## Y3NiZn2Al3 [P-62m, #189]
SevenNet-0 (machine-learned potential) results
C44: 25.57 GPa
Poisson's ratio (Hill): 0.369
speed of sound (longitudinal, polycrystalline): 4.592 km/s
transverse sound velocity vt of the polycrystalline aggregate: 2.095 km/s
Debye characteristic temperature from elastic data: 260.9 K

## Cr3Si-type Nb3Rh
r²SCAN+SOC results
N(E) within ~0.4 eV of EF: 0.817 states/eV per atom

## VRu3Si2 (110) [P4/mmm, #123], 8.2 Å slab
MACE-MPA-0 (machine-learned potential) results
surface formation energy: 1.98 J m⁻²

## LaFe (11-20) [R-3m, #166], 5.9 Å slab
HSEsol results
N(E) within ~0.2 eV of EF: 0.650 states/eV per atom
spin polarisation near the Fermi level: -25.94 %

## WC-type molybdenum monocarbide, Sn-on-Mo substitution, substitution level 1/18
HSE06 hybrid DFT results
N(E) within ~0.4 eV of EF: 0.201 states/eV per atom

## Ca2PtAl3 [R-3m], neutral C interstitial, 24-atom cell
optB86b-vdW results
N(E) within ~0.4 eV of EF: 0.451 states/eV per atom

## CoAuAgSn2 [P3m1], (11-20) surface, 4.3 Å film
DFT-LDA results
calculated VBM–CBM gap: 0.00 eV

## Sc2SiSe (001) [Cmcm, #63], 5.6 Å slab
HSE06 hybrid DFT results
work function: 3.40 eV

## FePdNi4 [C2/m], (100) surface, 11.3 Å film
HSE06 hybrid DFT results
work function: 4.25 eV

## Zn2Cr3AlSe8 [R-3m, #166], neutral antisite Zn on the Cr sublattice, calculated in a cell of 28 atoms
r2SCAN meta-GGA results
remark: doubtful: the moment doesn't fit the electron count, so bands are partly filled on this k-mesh
total spin moment per cell: 14.16 μ_B
maximum atom-resolved spin moment: 3.033 μ_B

## HgNO3I [Pnma, #62], nanosheet, 2L
HSE06+D3 results
cleavage energy: 0.17 J m⁻²

## stillwellite-type strontium borophosphate, neutral H interstitial, 24-atom supercell, elemental reference states
HSE06 hybrid DFT results
E_form: 2.97 eV

## magnesium acetylide (MgC2) [P42/mnm, #136], (110) face, 13.9 Å slab
MGGAC results
electron affinity (EA): 3.84 eV

## Na3InCl6 [R-3, #148], Se-on-Cl substitution, substitution level 1/18
DD-r²SCANH results
remark: doubtful
calculated largest Eg near the Fermi energy: 3.829 eV

## Sc3RhAu2 [P4/mmm, #123], neutral antisite Au on the Rh sublattice, calculated in a cell of 24 atoms
WC results
N(E) within ~0.4 eV of EF: 0.753 states/eV per atom

## cobalt monoboride (CoB) [I41/amd, #141]
r2SCAN meta-GGA results
N(E) within ~0.4 eV of EF: 0.613 states/eV per atom

## MnTiVSe4 [P1], Ru substituting for Ti, 1 in 4
HSE06 hybrid DFT results
a: 3.615 Å
cell parameter along the b axis: 6.304 Å
c-axis length: 7.121 Å
⟨dNN⟩ (dopant site, 6-fold coordination): 2.557 Å
change in average atomic volume: -1.703 %

## CuNiZn2Si [P2/m]
GGA-PBEsol results
formation energy from the elements: -0.22 eV atom⁻¹

## NbAu2Ag [Cm, #8], neutral Au self-interstitial, 36-atom supercell, elemental reference states
r2SCAN meta-GGA results
E_form: 3.56 eV

## ScHfN2 [P4/mmm], Pb substituting for Hf, 1 in 8
r2SCAN meta-GGA results
a: 3.226 Å
c-axis length: 4.545 Å
⟨dNN⟩ (dopant site, 6-fold coordination): 2.439 Å
change in average atomic volume: 3.584 %

## Ga6S6TeSe2 [C2/m]
rev-vdW-DF2 results
remark: doubtful: the cell and its end members may not have kept one structure
energy of mixing ΔE_mix (reference states: Ga2S2Te and Ga2S2Se, both in space group R-3m): 11.17 meV atom⁻¹

## NaCl-type plutonium monoantimonide
HSE12s results
total magnetic moment per atom: 2.54 μ_B/atom
measured: saturation moment per atom = 0.34 μB (single crystal, 5 K, SQUID magnetization)

## Au8ZnAl2 (001) [P-1, #2], 13.2 Å slab
HSE06 hybrid DFT results
N(E) within ~0.2 eV of EF: 0.270 states/eV per atom

## CaC6 [R-3m], (10-10) surface, 5.0 Å film
HSEsol results
calculated VBM–CBM gap: 0.00 eV
measured: bulk CaC6 (R-3m): band gap = 0 eV (a metal, no gap)